Relaxed structures from a DFT study of Ag on Nb's site in Nb2O5 (C2/c)

They can include metastable forms and reference structures, such as a clean host or a free molecule. Learned potentials proposed many of the starting structures, and made any amorphous part.

A periodic cell (AgNb19O50, charge -1, net moment 1 μB), relaxed in DD-RSH-CAM with forces of up to 0.22 eV/Å left:
70
Lattice="6.3972 -7.3394 0.0298 -7.8231 -2.4465 5.3619 -4.9713 -7.3394 -5.4214" pbc="T T T"
Nb -0.675 -13.522 -4.069
Nb -3.515 -11.041 -4.072
O -5.434 -6.871 -4.063
Ag -3.475 -6.168 -3.848
O -1.758 -15.016 -3.378
O -1.741 -10.111 -3.399
O 2.124 -11.915 -2.761
O -4.216 -9.515 -2.815
O -0.758 -12.464 -2.603
O -7.158 -10.038 -2.629
O -0.779 -7.583 -2.611
O -3.245 -11.877 -2.052
O 3.165 -9.44 -2.011
O -3.24 -7.02 -1.922
Nb -4.21 -13.41 -1.406
Nb -1.42 -10.987 -1.407
Nb -7.841 -8.551 -1.426
O -6.058 -7.926 -1.37
Nb -1.434 -6.077 -1.357
O -6.021 -12.877 -1.346
Nb 2.152 -10.96 -1.301
O 0.358 -10.334 -1.324
Nb -4.258 -8.57 -1.328
Nb 2.166 -6.089 -1.313
O 0.367 -5.487 -1.323
O -2.524 -14.38 -0.692
O -8.798 -11.944 -0.747
O -2.441 -9.465 -0.692
O 3.943 -7.009 -0.658
O -2.435 -4.558 -0.682
O -4.921 -15.012 -0.316
O -4.926 -10.041 -0.116
O 1.48 -7.617 -0.122
O -4.923 -5.126 -0.105
O 1.459 -2.714 -0.117
O -7.84 -9.522 0.046
O -7.857 -14.449 0.071
O -1.477 -11.984 0.055
O -1.458 -7.079 0.102
O -1.474 -2.191 0.075
O -10.257 -10.236 0.536
O -3.965 -12.558 0.672
O -3.96 -7.651 0.685
O 2.402 -5.202 0.669
O -3.942 -2.764 0.672
O -6.751 -11.629 1.294
Nb -8.611 -11.012 1.275
Nb -2.167 -8.599 1.314
O -6.757 -6.721 1.302
Nb -8.576 -6.121 1.291
Nb -2.164 -3.705 1.321
Nb -4.983 -11.056 1.356
O -0.354 -9.184 1.355
Nb 1.449 -8.57 1.373
Nb -4.966 -6.123 1.36
O -0.365 -4.284 1.358
O -3.158 -10.098 2.006
O -9.451 -7.624 2.036
O -3.127 -5.215 1.997
O 0.761 -7.025 2.518
O -5.641 -9.529 2.579
O -5.602 -4.658 2.606
O -8.569 -5.108 2.745
O -2.181 -7.597 2.775
O -4.677 -2.115 3.341
O -4.651 -7.026 3.363
Nb -2.879 -10.973 4.015
O -1.073 -10.368 4.018
Nb -2.877 -6.113 4.028
Nb -5.684 -3.605 4.067

A periodic cell (AgNb19O50, charge -2, net moment 2 μB), relaxed in DD-RSH-CAM with forces of up to 0.28 eV/Å left:
70
Lattice="6.3972 -7.3394 0.0298 -7.8231 -2.4465 5.3619 -4.9713 -7.3394 -5.4214" pbc="T T T"
Nb -0.672 -13.511 -4.087
O -5.428 -6.857 -4.105
Nb -3.525 -11.074 -4.033
Ag -3.471 -6.132 -3.912
O -1.736 -15.022 -3.388
O -1.734 -10.111 -3.404
O 2.124 -11.895 -2.774
O -4.215 -9.53 -2.807
O -0.731 -12.483 -2.607
O -7.144 -10.035 -2.645
O -0.778 -7.586 -2.612
O -3.213 -11.891 -2.044
O 3.155 -9.436 -2.005
O -3.232 -7.03 -1.928
O -6.072 -12.761 -1.409
Nb -1.504 -11.046 -1.413
Nb -7.834 -8.527 -1.41
O -6.034 -7.933 -1.366
Nb -1.453 -6.08 -1.361
Nb -4.321 -13.562 -1.281
Nb 2.108 -10.948 -1.309
O 0.323 -10.367 -1.347
Nb -4.231 -8.554 -1.337
Nb 2.162 -6.081 -1.318
O 0.359 -5.494 -1.334
O -2.394 -14.346 -0.68
O -8.816 -11.932 -0.748
O -2.447 -9.459 -0.682
O 3.942 -7.011 -0.675
O -2.443 -4.567 -0.694
O -4.931 -14.93 -0.31
O -4.921 -10.037 -0.098
O 1.477 -7.617 -0.12
O -4.927 -5.132 -0.11
O 1.468 -2.722 -0.077
O -7.834 -9.525 0.047
O -7.861 -14.43 0.052
O -1.461 -11.956 0.104
O -1.458 -7.076 0.104
O -1.479 -2.19 0.076
O -10.254 -10.232 0.538
O -3.96 -12.565 0.67
O -3.957 -7.65 0.688
O 2.404 -5.217 0.659
O -3.949 -2.76 0.678
O -6.752 -11.631 1.294
Nb -8.609 -11.023 1.279
Nb -2.158 -8.604 1.31
O -6.743 -6.732 1.325
Nb -8.552 -6.126 1.285
O -0.375 -4.291 1.33
Nb -2.174 -3.692 1.315
Nb -4.98 -11.051 1.355
O -0.355 -9.183 1.361
Nb 1.452 -8.544 1.39
Nb -4.954 -6.124 1.362
O -3.152 -10.1 2.008
O -9.442 -7.623 2.02
O -3.148 -5.215 1.996
O 0.781 -7.055 2.54
O -5.642 -9.532 2.577
O -5.609 -4.659 2.612
O -2.181 -7.589 2.768
O -8.578 -5.115 2.751
O -4.667 -7.028 3.352
O -4.661 -2.125 3.357
Nb -2.879 -10.979 4.008
O -1.074 -10.381 4.025
Nb -2.855 -6.083 4.011
Nb -5.672 -3.617 4.08

A periodic cell (AgNb19O50, charge -3, net moment 1 μB), relaxed in DD-RSH-CAM with forces of up to 0.23 eV/Å left:
70
Lattice="6.3972 -7.3394 0.0298 -7.8231 -2.4465 5.3619 -4.9713 -7.3394 -5.4214" pbc="T T T"
Nb -0.716 -13.524 -4.079
O -5.627 -7.032 -4.067
Nb -3.545 -11.072 -4.017
Ag -3.499 -6.2 -3.949
O -1.739 -10.117 -3.413
O -1.813 -15.031 -3.338
O 2.125 -11.866 -2.774
O -4.223 -9.521 -2.8
O -0.731 -12.489 -2.567
O -7.147 -10.023 -2.63
O -0.778 -7.589 -2.604
O -3.217 -11.878 -2.048
O 3.161 -9.421 -1.997
O -3.234 -7.029 -1.932
O -6.079 -12.757 -1.387
Nb -1.487 -11.058 -1.421
O 0.323 -10.34 -1.354
Nb -7.832 -8.515 -1.395
Nb -1.46 -6.07 -1.364
Nb -4.33 -13.577 -1.261
Nb 2.107 -10.946 -1.322
Nb -4.22 -8.542 -1.331
O -6.038 -7.935 -1.333
Nb 2.147 -6.084 -1.319
O 0.357 -5.501 -1.288
O -8.808 -11.96 -0.754
O -2.391 -14.334 -0.653
O -2.459 -9.446 -0.678
O 3.903 -7.009 -0.676
O -2.449 -4.566 -0.676
O -4.925 -14.934 -0.309
O -4.92 -10.037 -0.089
O 1.465 -7.63 -0.11
O -4.926 -5.12 -0.108
O 1.45 -2.728 -0.071
O -7.86 -14.455 0.067
O -1.438 -11.916 0.114
O -7.835 -9.529 0.055
O -1.465 -7.078 0.11
O -1.493 -2.201 0.076
O -10.213 -10.288 0.521
O -3.952 -12.56 0.688
O -3.961 -7.643 0.692
O 2.354 -5.217 0.655
O -3.955 -2.753 0.713
O -6.743 -11.643 1.288
Nb -8.603 -11.029 1.285
Nb -2.157 -8.6 1.3
O -6.725 -6.713 1.327
Nb -8.548 -6.101 1.313
O -0.393 -4.285 1.349
Nb -2.189 -3.682 1.33
Nb -4.98 -11.047 1.366
O -0.372 -9.197 1.381
Nb 1.439 -8.544 1.408
Nb -4.955 -6.114 1.365
O -3.167 -10.078 2.021
O -3.145 -5.213 2.009
O -9.297 -7.547 2.127
O 0.744 -7.049 2.546
O -5.671 -9.532 2.572
O -5.604 -4.66 2.62
O -2.185 -7.587 2.769
O -8.556 -5.038 2.759
O -4.673 -7.035 3.36
O -4.672 -2.131 3.385
Nb -2.871 -10.963 4.026
Nb -2.846 -6.102 4.022
O -1.07 -10.356 4.063
Nb -5.673 -3.623 4.1

A periodic cell (AgNb19O50, charge -4), relaxed in DD-RSH-CAM with forces of up to 0.12 eV/Å left:
70
Lattice="6.3972 -7.3394 0.0298 -7.8231 -2.4465 5.3619 -4.9713 -7.3394 -5.4214" pbc="T T T"
Nb -0.703 -13.513 -4.097
O -5.651 -7.077 -4.079
Nb -3.538 -11.072 -4.024
Ag -3.577 -6.222 -3.99
O -1.695 -10.118 -3.435
O -1.789 -15.026 -3.338
O 2.074 -11.75 -2.778
O -4.19 -9.494 -2.823
O -0.699 -12.491 -2.568
O -7.127 -10.026 -2.622
O -0.793 -7.589 -2.607
O -3.182 -11.812 -2.111
O 3.181 -9.395 -2.002
O -3.222 -7.055 -1.776
O -6.074 -12.701 -1.419
Nb -1.469 -11.059 -1.436
Nb -7.829 -8.514 -1.405
Nb -1.498 -6.093 -1.365
Nb -4.345 -13.588 -1.281
Nb 2.106 -10.932 -1.299
O 0.317 -10.304 -1.316
Nb -4.219 -8.556 -1.316
O -6.037 -7.927 -1.331
Nb 2.138 -6.076 -1.328
O 0.353 -5.519 -1.312
O -8.771 -11.98 -0.802
O -2.415 -14.347 -0.664
O -2.44 -9.452 -0.662
O 3.92 -7.004 -0.691
O -2.449 -4.56 -0.681
O -5.017 -14.968 -0.552
O -4.902 -10.052 -0.085
O 1.489 -7.645 -0.14
O -4.923 -5.126 -0.11
O 1.471 -2.728 -0.094
O -7.807 -9.523 0.048
O -7.835 -14.454 0.066
O -1.455 -11.94 0.091
O -1.419 -7.061 0.141
O -1.481 -2.203 0.068
O -10.153 -10.351 0.464
O 2.362 -5.218 0.638
O -3.972 -12.593 0.658
O -3.959 -7.66 0.723
O -3.93 -2.735 0.742
O -6.722 -11.654 1.274
Nb -8.597 -11.027 1.272
Nb -2.144 -8.606 1.289
O -6.733 -6.727 1.314
Nb -8.569 -6.128 1.307
O -0.381 -4.268 1.335
Nb -2.199 -3.676 1.33
Nb -4.975 -11.065 1.378
O -0.357 -9.2 1.392
Nb 1.441 -8.502 1.415
Nb -4.962 -6.121 1.369
O -3.143 -10.086 2.013
O -3.125 -5.22 1.99
O -9.327 -7.558 2.116
O 0.794 -6.975 2.454
O -5.662 -9.534 2.557
O -5.586 -4.672 2.597
O -8.563 -5.05 2.741
O -2.173 -7.592 2.764
O -4.674 -7.038 3.35
O -4.667 -2.122 3.374
Nb -2.867 -10.962 4.021
O -1.056 -10.372 4.043
Nb -2.813 -6.112 4.007
Nb -5.66 -3.631 4.095

A periodic cell (AgNb19O50, charge -2), relaxed in DD-RSH-CAM with forces of up to 0.26 eV/Å left:
70
Lattice="6.3972 -7.3394 0.0298 -7.8231 -2.4465 5.3619 -4.9713 -7.3394 -5.4214" pbc="T T T"
Nb -0.72 -13.537 -4.08
O -5.623 -7.018 -4.055
Nb -3.551 -11.072 -4.031
Ag -3.426 -6.175 -3.906
O -1.763 -10.106 -3.403
O -1.83 -15.037 -3.34
O 2.193 -11.955 -2.82
O -4.25 -9.542 -2.791
O -0.755 -12.487 -2.571
O -7.159 -10.022 -2.642
O -0.76 -7.585 -2.601
O -3.234 -7.006 -2.067
O -3.248 -11.935 -2.008
O 3.153 -9.449 -2.006
Nb -1.486 -11.063 -1.429
Nb 2.125 -10.974 -1.353
O 0.35 -10.379 -1.398
Nb -7.839 -8.522 -1.395
Nb -1.413 -6.047 -1.371
O -6.069 -12.813 -1.344
Nb -4.226 -8.549 -1.346
O -6.039 -7.948 -1.337
Nb 2.168 -6.082 -1.32
O 0.376 -5.48 -1.269
Nb -4.304 -13.584 -1.228
O -8.839 -11.935 -0.719
O -2.473 -9.446 -0.702
O 3.896 -7.008 -0.674
O -2.443 -4.572 -0.69
O -2.391 -14.338 -0.64
O -4.907 -14.985 -0.178
O -4.93 -10.038 -0.105
O 1.454 -7.616 -0.093
O -4.915 -5.126 -0.131
O 1.439 -2.707 -0.063
O -7.883 -14.451 0.063
O -1.427 -11.899 0.115
O -7.852 -9.537 0.055
O -1.49 -7.09 0.075
O -1.496 -2.197 0.074
O -10.276 -10.187 0.582
O -3.944 -12.553 0.703
O -3.962 -7.634 0.657
O 2.345 -5.208 0.659
O -3.97 -2.77 0.658
O -6.758 -11.632 1.302
Nb -8.598 -11.025 1.294
Nb -2.161 -8.592 1.299
O -6.704 -6.697 1.323
Nb -8.52 -6.078 1.317
O -0.4 -4.295 1.348
Nb -2.185 -3.679 1.317
Nb -4.976 -11.036 1.357
O -0.377 -9.189 1.368
Nb 1.445 -8.568 1.395
Nb -4.936 -6.106 1.351
O -3.182 -10.072 2.013
O -3.154 -5.201 2.017
O -9.237 -7.532 2.14
O -5.671 -9.533 2.575
O 0.722 -7.1 2.624
O -5.62 -4.636 2.62
O -2.198 -7.575 2.76
O -8.542 -5.019 2.764
O -4.67 -7.024 3.354
O -4.671 -2.14 3.383
Nb -2.866 -10.961 4.023
Nb -2.866 -6.094 4.032
O -1.078 -10.338 4.066
Nb -5.685 -3.614 4.09

A periodic cell (AgNb19O50, net moment 2 μB), relaxed in DD-RSH-CAM with forces of up to 0.15 eV/Å left:
70
Lattice="6.3972 -7.3394 0.0298 -7.8231 -2.4465 5.3619 -4.9713 -7.3394 -5.4214" pbc="T T T"
Nb -0.629 -13.5 -4.082
Nb -3.501 -11 -4.088
O -5.308 -6.764 -4.108
Ag -3.458 -6.093 -3.875
O -1.717 -14.994 -3.386
O -1.721 -10.082 -3.39
O 2.171 -11.971 -2.804
O -4.184 -9.502 -2.82
O -0.745 -12.455 -2.625
O -7.166 -10.029 -2.629
O -0.79 -7.583 -2.586
O -3.23 -11.837 -2.09
O 3.148 -9.482 -2.008
O -3.198 -7.085 -1.737
Nb -4.166 -13.291 -1.412
O -6.019 -12.847 -1.354
Nb -1.385 -10.956 -1.397
Nb -7.825 -8.525 -1.436
O -6.051 -7.917 -1.367
Nb 2.188 -11.013 -1.295
O 0.397 -10.373 -1.306
Nb -4.234 -8.573 -1.31
Nb -1.459 -6.144 -1.289
Nb 2.149 -6.074 -1.3
O 0.358 -5.503 -1.347
O -5.183 -15.186 -0.703
O -2.565 -14.373 -0.697
O -8.833 -11.896 -0.73
O -2.405 -9.487 -0.665
O -2.435 -4.574 -0.673
O 3.967 -7.015 -0.646
O -4.912 -10.069 -0.097
O 1.487 -7.585 -0.084
O -4.906 -5.172 -0.109
O 1.473 -2.671 -0.13
O -1.519 -12.013 0.039
O -7.859 -9.491 0.046
O -7.843 -14.414 0.065
O -1.476 -2.205 0.076
O -1.409 -7.066 0.205
O -4.036 -12.641 0.628
O -10.335 -10.1 0.567
O -3.947 -2.775 0.647
O 2.435 -5.173 0.671
O -3.948 -7.689 0.756
O -6.789 -11.593 1.302
Nb -8.636 -10.957 1.268
O -6.767 -6.746 1.304
Nb -8.573 -6.15 1.262
Nb -2.146 -3.702 1.329
Nb -5.012 -11.063 1.373
O -0.337 -9.183 1.373
Nb -2.165 -8.614 1.373
Nb 1.46 -8.58 1.381
Nb -4.961 -6.155 1.371
O -0.345 -4.271 1.359
O -3.159 -10.136 2.016
O -9.548 -7.689 1.965
O -3.126 -5.219 2.012
O -5.626 -9.544 2.604
O 0.773 -7.036 2.591
O -5.61 -4.643 2.577
O -8.615 -5.161 2.72
O -2.172 -7.619 2.836
O -4.683 -2.097 3.342
O -4.657 -7.005 3.375
Nb -2.894 -10.983 4.01
O -1.092 -10.399 3.978
Nb -2.881 -6.066 4.025
Nb -5.689 -3.606 4.029

A periodic cell (AgNb19O50, charge +2), relaxed in DD-RSH-CAM with forces of up to 0.80 eV/Å left:
70
Lattice="6.3972 -7.3394 0.0298 -7.8231 -2.4465 5.3619 -4.9713 -7.3394 -5.4214" pbc="T T T"
O 1.29 -13.994 -4.657
Nb -1.017 -13.319 -4.117
Nb -3.609 -10.845 -4.011
Ag -3.334 -6.214 -3.712
O -1.715 -14.957 -3.393
O -1.703 -10.092 -3.349
O 2.202 -12.071 -2.755
O -4.212 -9.429 -2.825
O -0.717 -12.483 -2.6
O -7.16 -10.003 -2.627
O -0.713 -7.596 -2.546
O -3.235 -11.826 -2.101
O 3.164 -9.493 -2.04
O -3.156 -7.05 -1.833
Nb -4.124 -13.285 -1.424
Nb -1.365 -10.902 -1.375
Nb -7.844 -8.551 -1.414
O -6.026 -7.898 -1.384
Nb 2.194 -6.116 -1.398
O -5.987 -12.929 -1.296
Nb 2.222 -11.013 -1.292
O 0.427 -10.372 -1.325
Nb -1.36 -6.096 -1.268
O 0.412 -5.471 -1.312
Nb -4.271 -8.54 -1.24
O -2.609 -14.407 -0.666
O -8.833 -11.867 -0.722
O -2.389 -9.467 -0.67
O 3.969 -6.996 -0.675
O -2.407 -4.564 -0.659
O -4.889 -10.083 -0.148
O 1.505 -7.579 -0.098
O -4.885 -5.16 -0.099
O 1.477 -2.638 -0.111
O -5.8 -15.663 0.002
O -1.511 -12.014 0.023
O -7.948 -14.369 0.078
O -7.838 -9.491 0.064
O -1.465 -2.176 0.077
O -1.413 -7.071 0.198
O -4.016 -12.662 0.623
O -3.935 -2.773 0.637
O -10.287 -10.127 0.686
O -3.933 -7.687 0.688
O 2.376 -5.177 0.752
Nb -8.526 -6.136 1.248
O -6.736 -11.637 1.297
Nb -4.95 -11.099 1.336
Nb -8.551 -11.001 1.333
O -6.735 -6.751 1.291
Nb -2.184 -3.675 1.325
O -0.33 -9.201 1.356
Nb -2.146 -8.602 1.373
Nb 1.439 -8.565 1.367
Nb -4.941 -6.149 1.366
O -0.363 -4.249 1.377
O -3.174 -10.128 1.988
O -9.44 -7.685 2.049
O -3.126 -5.206 2.035
O -5.651 -9.543 2.514
O 0.779 -7.07 2.618
O -5.615 -4.628 2.557
O -8.595 -5.145 2.704
O -2.183 -7.618 2.838
O -4.653 -2.095 3.348
O -4.657 -7.012 3.353
O -1.069 -10.433 3.945
Nb -2.871 -10.998 3.986
Nb -2.854 -6.047 4.026
Nb -5.649 -3.618 4.001

A periodic cell (AgNb19O50, charge +2, net moment 2 μB), relaxed in DD-RSH-CAM with forces of up to 0.12 eV/Å left:
70
Lattice="6.3972 -7.3394 0.0298 -7.8231 -2.4465 5.3619 -4.9713 -7.3394 -5.4214" pbc="T T T"
O -4.962 -6.866 -4.692
Nb -1.17 -13.277 -4.133
Nb -3.698 -10.778 -4.001
O -5.586 -7.397 -3.842
O -1.769 -14.939 -3.36
O -1.693 -10.058 -3.391
O 2.252 -11.935 -2.869
O -4.2 -9.378 -2.835
O -0.798 -7.511 -2.655
O -0.759 -12.455 -2.624
O -7.13 -9.977 -2.63
O -3.253 -11.785 -2.137
O 3.195 -9.47 -2.05
O -3.185 -7.02 -1.76
Nb -1.316 -10.755 -1.527
Nb -4.102 -13.252 -1.43
Nb 2.255 -11.04 -1.372
O 0.444 -10.297 -1.387
Nb -7.816 -8.513 -1.44
O -6.026 -7.86 -1.35
Nb 2.147 -6.121 -1.427
O 0.387 -5.508 -1.339
O -5.967 -12.978 -1.244
Nb -4.231 -8.44 -1.222
Nb -1.405 -6.152 -1.235
O -2.562 -14.353 -0.655
O -8.767 -11.962 -0.738
O -2.351 -9.409 -0.711
O 3.942 -7.004 -0.656
O -2.399 -4.562 -0.703
O -4.856 -10.07 -0.158
O 1.509 -7.562 -0.085
O -4.851 -5.143 -0.127
O 1.449 -2.618 -0.133
O -1.411 -11.874 -0.028
O -7.792 -9.457 0.047
O -1.453 -2.168 0.048
O -7.834 -14.523 0.123
O -1.366 -7.061 0.258
O -10.193 -10.158 0.449
O -3.959 -12.634 0.603
O -3.907 -7.691 0.719
O 2.291 -5.117 0.71
O -3.918 -2.746 0.666
Nb -8.344 -5.878 1.106
O -6.744 -11.625 1.247
Nb -8.551 -10.952 1.216
Nb -4.961 -11.081 1.298
Ag -10.975 -8.453 1.315
O -6.679 -6.732 1.266
Nb -2.227 -3.652 1.327
O -0.326 -9.228 1.35
Nb -2.136 -8.617 1.384
Nb 1.43 -8.572 1.375
Nb -4.885 -6.095 1.376
O -0.403 -4.238 1.352
O -3.166 -10.119 1.974
O -3.084 -5.22 2.037
O -9.289 -7.55 2.07
O -5.66 -9.56 2.489
O -5.568 -4.65 2.546
O 0.77 -7.071 2.643
O -8.549 -5.089 2.671
O -2.15 -7.648 2.857
O -4.637 -2.092 3.332
O -4.63 -7.041 3.375
O -1.063 -10.379 3.931
Nb -2.908 -10.98 3.966
Nb -5.671 -3.596 4.006
Nb -2.827 -6.137 4.073

A periodic cell (AgNb19O50, charge -1, net moment 3 μB), relaxed in DD-RSH-CAM with forces of up to 0.11 eV/Å left:
70
Lattice="6.3972 -7.3394 0.0298 -7.8231 -2.4465 5.3619 -4.9713 -7.3394 -5.4214" pbc="T T T"
Nb -0.684 -13.519 -4.071
Nb -3.518 -11.028 -4.08
O -5.447 -6.859 -4.074
Ag -3.478 -6.151 -3.876
O -1.757 -15.016 -3.368
O -1.737 -10.111 -3.401
O 2.122 -11.902 -2.775
O -4.212 -9.514 -2.821
O -0.761 -12.459 -2.599
O -7.155 -10.036 -2.626
O -0.789 -7.583 -2.614
O -3.251 -11.867 -2.057
O 3.168 -9.443 -2.006
O -3.236 -7.032 -1.902
Nb -4.188 -13.372 -1.395
Nb -1.402 -10.981 -1.409
Nb -7.828 -8.539 -1.423
O -6.05 -7.925 -1.362
Nb -1.444 -6.092 -1.354
O -6.013 -12.883 -1.331
Nb 2.166 -10.97 -1.304
O 0.366 -10.331 -1.313
Nb -4.237 -8.562 -1.333
Nb 2.158 -6.085 -1.315
O 0.361 -5.492 -1.334
O -2.524 -14.378 -0.687
O -8.8 -11.94 -0.749
O -2.437 -9.465 -0.696
O 3.94 -7.009 -0.659
O -2.439 -4.559 -0.686
O -4.966 -15.09 -0.359
O -4.92 -10.049 -0.11
O 1.481 -7.603 -0.105
O -4.916 -5.132 -0.108
O 1.453 -2.716 -0.13
O -7.842 -9.517 0.044
O -7.864 -14.44 0.07
O -1.488 -11.981 0.053
O -1.45 -7.073 0.117
O -1.476 -2.192 0.079
O -10.259 -10.238 0.527
O -3.978 -12.582 0.662
O -3.954 -7.658 0.693
O 2.398 -5.198 0.667
O -3.945 -2.757 0.681
O -6.755 -11.629 1.296
Nb -8.612 -11.009 1.268
Nb -2.169 -8.6 1.32
O -6.753 -6.725 1.3
Nb -8.571 -6.124 1.29
Nb -2.163 -3.702 1.327
Nb -4.985 -11.054 1.357
O -0.354 -9.184 1.358
Nb 1.448 -8.571 1.381
Nb -4.964 -6.125 1.361
O -0.365 -4.285 1.357
O -3.157 -10.103 2.007
O -9.457 -7.625 2.026
O -3.122 -5.218 2.001
O -5.644 -9.536 2.582
O 0.768 -7.03 2.558
O -5.598 -4.655 2.596
O -8.578 -5.11 2.742
O -2.179 -7.604 2.785
O -4.677 -2.11 3.346
O -4.653 -7.025 3.361
Nb -2.879 -10.971 4.018
O -1.073 -10.375 4.017
Nb -2.872 -6.111 4.026
Nb -5.678 -3.602 4.059

A periodic cell (AgNb19O50, charge +1, net moment 1 μB), relaxed in DD-RSH-CAM with forces of up to 0.21 eV/Å left:
70
Lattice="6.3972 -7.3394 0.0298 -7.8231 -2.4465 5.3619 -4.9713 -7.3394 -5.4214" pbc="T T T"
O 1.495 -14.147 -4.681
Nb -1.165 -13.29 -4.137
Nb -3.677 -10.766 -3.996
O -5.558 -7.336 -3.881
O -1.766 -14.941 -3.365
O -1.711 -10.081 -3.386
O 2.232 -11.918 -2.874
O -4.214 -9.376 -2.842
O -0.765 -12.464 -2.629
O -7.126 -9.974 -2.635
O -0.788 -7.574 -2.613
O -3.263 -11.796 -2.137
O 3.205 -9.45 -2.052
O -3.209 -7.007 -1.789
Nb -4.086 -13.271 -1.422
Nb 2.248 -11.026 -1.383
Nb -1.338 -10.853 -1.432
O 0.435 -10.344 -1.359
Nb -7.81 -8.535 -1.426
Nb 2.153 -6.115 -1.429
O -6.026 -7.856 -1.344
Nb -1.405 -6.106 -1.314
O 0.395 -5.483 -1.337
O -5.954 -12.998 -1.233
Nb -4.223 -8.426 -1.228
O -2.595 -14.397 -0.665
O -8.753 -11.981 -0.743
O -2.379 -9.427 -0.7
O 3.941 -6.986 -0.667
O -2.405 -4.535 -0.691
O -4.873 -10.067 -0.159
O 1.514 -7.555 -0.089
O -4.847 -5.135 -0.129
O 1.458 -2.619 -0.136
O -1.482 -11.979 -0.044
O -7.781 -9.489 0.042
O -1.444 -2.141 0.044
O -7.828 -14.532 0.118
O -1.393 -7.045 0.177
O -10.168 -10.168 0.455
O -3.973 -12.63 0.616
O -3.915 -7.677 0.704
O 2.298 -5.12 0.708
O -3.915 -2.731 0.676
O -6.74 -11.63 1.259
Nb -4.959 -11.077 1.296
Nb -8.565 -10.995 1.259
O -0.333 -9.213 1.326
Nb -2.143 -8.592 1.342
Ag -10.928 -8.405 1.306
O -6.672 -6.708 1.282
Nb -8.453 -6.055 1.255
Nb -2.218 -3.658 1.317
Nb 1.431 -8.57 1.371
Nb -4.904 -6.075 1.375
O -0.394 -4.225 1.35
O -3.173 -10.088 1.97
O -3.069 -5.206 2.038
O -9.276 -7.553 2.063
O -5.676 -9.548 2.487
O 0.765 -7.067 2.63
O -5.55 -4.635 2.557
O -8.506 -5.036 2.694
O -2.146 -7.624 2.82
O -4.642 -2.09 3.326
O -4.623 -7.039 3.372
O -1.042 -10.344 3.946
Nb -2.889 -10.963 3.96
Nb -5.659 -3.583 4.024
Nb -2.819 -6.143 4.071

A periodic cell (AgNb19O50, charge +6, net moment 2 μB), relaxed in HSE06 with forces of up to 0.16 eV/Å left:
70
Lattice="6.3972 -7.3394 0.0298 -7.8231 -2.4465 5.3619 -4.9713 -7.3394 -5.4214" pbc="T T T"
Nb -3.391 -10.902 -4.176
O 0.893 -14.19 -4.071
Nb -0.95 -13.64 -4.028
O -1.662 -10.115 -3.451
O -1.828 -15.075 -3.264
O -4.128 -9.402 -2.959
O -0.75 -12.549 -2.632
O -7.099 -10.008 -2.598
O -0.925 -7.552 -2.502
O -3.161 -11.833 -2.149
O 3.166 -9.496 -2.083
O -3.526 -6.725 -1.68
O -4.524 -5.748 -1.625
O 0.507 -10.475 -1.455
Nb -4.076 -13.23 -1.413
O -5.951 -12.854 -1.351
Nb -1.336 -10.982 -1.375
Nb -7.838 -8.576 -1.396
Nb -4.302 -8.724 -1.327
O -6.088 -7.948 -1.309
Nb 2.225 -6.137 -1.318
Nb -1.33 -5.968 -1.341
O 0.435 -5.41 -1.284
O -8.789 -12.059 -0.96
Nb 2.311 -10.759 -1.014
O -2.45 -9.45 -0.759
O -2.665 -14.429 -0.684
O 4.048 -6.896 -0.694
O -2.365 -4.428 -0.663
O -4.974 -10.178 -0.257
O -4.812 -5.318 -0.292
O 1.473 -2.687 -0.292
O 1.534 -7.558 -0.067
O -1.466 -12.02 0.026
O -8.012 -9.563 0.118
O -1.487 -7.031 0.137
O -1.413 -2.029 0.072
O -7.391 -14.166 0.44
O -10.155 -10.39 0.363
O -4.012 -12.645 0.608
O 2.609 -5.118 0.587
O -3.968 -2.728 0.643
O -4.021 -7.791 0.662
O -6.353 -14.063 1.018
Ag -11.292 -8.711 1.063
O -0.4 -9.309 1.215
Nb -2.155 -8.538 1.221
O -6.895 -6.983 1.219
Nb -1.872 -3.473 1.23
Nb -8.711 -6.18 1.325
O -6.711 -11.622 1.355
Nb -8.489 -10.995 1.396
Nb -4.941 -11.021 1.364
Nb -5.186 -6.457 1.387
O -0.201 -4.265 1.363
Nb 1.25 -8.478 1.465
O -2.883 -5.158 1.87
O -3.169 -10.127 1.972
O -9.597 -7.573 2.146
O -5.551 -4.713 2.213
O -5.655 -9.52 2.526
O 0.651 -7.072 2.603
O -8.524 -5.092 2.736
O -2.17 -7.693 2.825
O -4.653 -7 3.193
O -4.684 -2.182 3.257
Nb -2.716 -5.898 3.5
Nb -5.527 -3.79 3.789
Nb -2.678 -10.844 3.874
O -0.942 -10.319 3.95
